With r²SCAN, we obtain for Pt3NiSi4 [Pm] an average DOS within approximately ±0.2 eV of the Fermi level of 0.246 states/eV per atom. Calculations on Mo2CSi [R-3m] with vdW-DF-cx yield an average DOS within approximately ±0.2 eV of the Fermi level of 0.765 states/eV per atom and a ⟨vF⟩ of 3.939 10⁵ m/s. With GGA-PBEsol, we obtain for TiIn [P4/mmm] an average DOS within approximately ±0.2 eV of the Fermi level of 0.830 states/eV per atom, a ⟨vF⟩ of 3.580 10⁵ m/s, a GH of 62.11 GPa, a VRH-averaged elastic modulus E of 156.6 GPa, a C11 of 189.7 GPa and a C12 of 59.92 GPa. Calculations on WC-type NbN ([1-100] axis strained uniaxially by +1%) with PBE+SOC yield an average DOS within approximately ±0.2 eV of the Fermi level of 0.116 states/eV per atom. Calculations on Ge [Ia-3] (ε_biax = -2% in the (111) plane) with rev-vdW-DF2 yield an average DOS within approximately ±0.2 eV of the Fermi level of 0.210 states/eV per atom, a strain energy Es of 6.544 meV atom⁻¹ and a mean in-plane stress σ∥ (positive = tensile) of -2.382 GPa. Calculations on Sc2TaAsN4 [P-6m2] (on the lattice of Sc2TaSbN4) with GGA-PBEsol (remark: doubtful) yield an average DOS within approximately ±0.2 eV of the Fermi level of 0.098 states/eV per atom. In experiments on ZrN (Fm-3m), the shear modulus is 159 GPa (NaCl type), the Young's modulus is 392 GPa (polycrystal, sound velocity), the C11 is 471 GPa (rock salt) and the C12 is 88 GPa (rock salt). Calculations on rock-salt ZrN [Fm-3m] with TPSS yield an average DOS within approximately ±0.2 eV of the Fermi level of 0.333 states/eV per atom, a ⟨vF⟩ of 10.20 10⁵ m/s, a GH of 154.7 GPa, a VRH-averaged elastic modulus E of 386.8 GPa, a C11 of 563.2 GPa and a C12 of 105.8 GPa. Calculations on NbMoCN [P3m1] ([0001] axis strained uniaxially by +1%) with GGA-PBE yield an average DOS within approximately ±0.2 eV of the Fermi level of 0.366 states/eV per atom and a ⟨vF⟩ of 3.215 10⁵ m/s. Calculations on MgY2NiCd [Cmmm] (cell parameters taken from MgY2NiCu) with revPBE yield an average DOS within approximately ±0.2 eV of the Fermi level of 0.936 states/eV per atom. Calculations on NiAs-type MoN (uniaxial ε_[0001] = -4.5%, ε⊥ = 0) with GGA-PBEsol yield an average DOS within approximately ±0.2 eV of the Fermi level of 0.440 states/eV per atom, a ⟨vF⟩ of 7.144 10⁵ m/s, a strain energy Es of 55.50 meV atom⁻¹ and a uniaxial tensile stress (negative in compression) of -42.34 GPa. Calculations on WP [P-6m2] (ε_biax = -1.5% in the (0001) plane) with GGA-PBEsol yield an average DOS within approximately ±0.2 eV of the Fermi level of 0.354 states/eV per atom, a ⟨vF⟩ of 7.271 10⁵ m/s, a strain energy Es of 8.620 meV atom⁻¹ and a mean in-plane stress σ∥ (positive = tensile) of -6.527 GPa. With WC, we obtain for Fe4InAlB4 [Cmmm] (remark: not the ground state) an average DOS within approximately ±0.2 eV of the Fermi level of 0.455 states/eV per atom, a near-EF spin polarization of -15.17 % and a largest single-site spin moment (m_max) of 1.351 μ_B. Calculations on MnCoSb2As2 [Pm] (+5.4% shear, axes [010] and [001]) with GGA-PBE yield an average DOS within approximately ±0.2 eV of the Fermi level of 0.445 states/eV per atom, a near-EF spin polarization of -34.41 %, a largest single-site spin moment (m_max) of 2.293 μ_B, a strain energy Es of 7.405 meV atom⁻¹ and a τ_shear of 2.336 GPa. Calculations on GdTaP2Cl2 [R-3m] with GGA-PBE (remark: doubtful) yield an average DOS within approximately ±0.2 eV of the Fermi level of 0.233 states/eV per atom and a near-EF spin polarization of 33.99 %. With DFT-LDA, we obtain for C15 ScAl2 [Fd-3m] an average DOS within approximately ±0.2 eV of the Fermi level of 0.605 states/eV per atom. Calculations on RhCo [P-6m2] (ε_biax = +2.4% in the (10-10) plane) with vdW-DF yield an average DOS within approximately ±0.2 eV of the Fermi level of 1.131 states/eV per atom, a ⟨vF⟩ of 3.566 10⁵ m/s, a near-EF spin polarization of -41.51 %, a largest single-site spin moment (m_max) of 1.950 μ_B, a strain energy Es of 16.52 meV atom⁻¹ and a mean in-plane stress σ∥ (positive = tensile) of 7.773 GPa. With revTPSS, we obtain for NbMoO5 [I4mm] an average DOS within approximately ±0.2 eV of the Fermi level of 0.279 states/eV per atom. Calculations on Bi2O2Te [I4/mmm] with PBE+D3(BJ) yield an average DOS within approximately ±0.2 eV of the Fermi level of 0.037 states/eV per atom. Calculations on AuCuPtSn [F-43m] with rSCAN yield an average DOS within approximately ±0.2 eV of the Fermi level of 0.347 states/eV per atom and a ⟨vF⟩ of 10.03 10⁵ m/s. With SCAN, we obtain for NiAs-type TiAs an average DOS within approximately ±0.2 eV of the Fermi level of 0.758 states/eV per atom and a ⟨vF⟩ of 2.955 10⁵ m/s. With r²SCAN, we obtain for a sheet of NbWS4 (cell parameters taken from NbWSe4) an average DOS within approximately ±0.2 eV of the Fermi level of 0.357 states/eV per atom. With DFT-LDA, we obtain for Bi [Im-3m] an average DOS within approximately ±0.2 eV of the Fermi level of 0.631 states/eV per atom and a ⟨vF⟩ of 13.99 10⁵ m/s. Calculations on W7Mo [P-4m2] with r²SCAN (remark: doubtful) yield an average DOS within approximately ±0.2 eV of the Fermi level of 0.347 states/eV per atom. With GGA-PBEsol, we obtain for AuSbO2 [R-3m] (remark: doubtful) an average DOS within approximately ±0.2 eV of the Fermi level of 0.078 states/eV per atom. With GGA-PBEsol, we obtain for CoSe [P63/mmc] an average DOS within approximately ±0.2 eV of the Fermi level of 0.928 states/eV per atom and a ⟨vF⟩ of 3.229 10⁵ m/s. With GGA-PBE, we obtain for eta-AuSn4 [Ccce] (ε_biax = +0.8% in the (010) plane) an average DOS within approximately ±0.2 eV of the Fermi level of 0.447 states/eV per atom and a mean in-plane stress σ∥ (positive = tensile) of 0.246 GPa. With revTPSS, we obtain for SbTe4 [P4/mcc] (remark: doubtful) an average DOS within approximately ±0.2 eV of the Fermi level of 0.340 states/eV per atom. Calculations on La2RuMnO6 [Fm-3m] with WC yield an average DOS within approximately ±0.2 eV of the Fermi level of 0.273 states/eV per atom, a near-EF spin polarization of -25.26 % and a largest single-site spin moment (m_max) of 2.417 μ_B. With SCAN, we obtain for SnGe3 [P63mc] an average DOS within approximately ±0.2 eV of the Fermi level of 0.042 states/eV per atom. With GGA-PBE, we obtain for TaNiSi4 [F222] an average DOS within approximately ±0.2 eV of the Fermi level of 0.662 states/eV per atom. With GGA-PBE, we obtain for PtPd2NiGe4 [Pm] (ε_biax = -3% in the (001) plane) an average DOS within approximately ±0.2 eV of the Fermi level of 0.358 states/eV per atom, a strain energy Es of 17.42 meV atom⁻¹ and a mean in-plane stress σ∥ (positive = tensile) of -5.891 GPa. With GGA-PBE, we obtain for Sn2Si3C2Ge3 [R3m] an average DOS within approximately ±0.2 eV of the Fermi level of 0.096 states/eV per atom.